Experiment gives bulk In3PAs2 (alloy, F-43m) a band gap of 0.7 eV (0 K, transmission edge and photoluminescence). According to HSE, the In3PAs2(100) surface (Imm2, orthorhombic) (film 4.3 angstroms in thickness) has a calculated energy gap of 2.3 eV.
As measured, SnO (P4/nmm) has an optical gap of 4.2 eV (nanostructure, 1 layer, electron energy-loss onset). According to PBE+D3(BJ), a 2D sheet of alpha-tin(II) oxide (1-layer-thick film) has a calculated energy gap of 3.0 eV.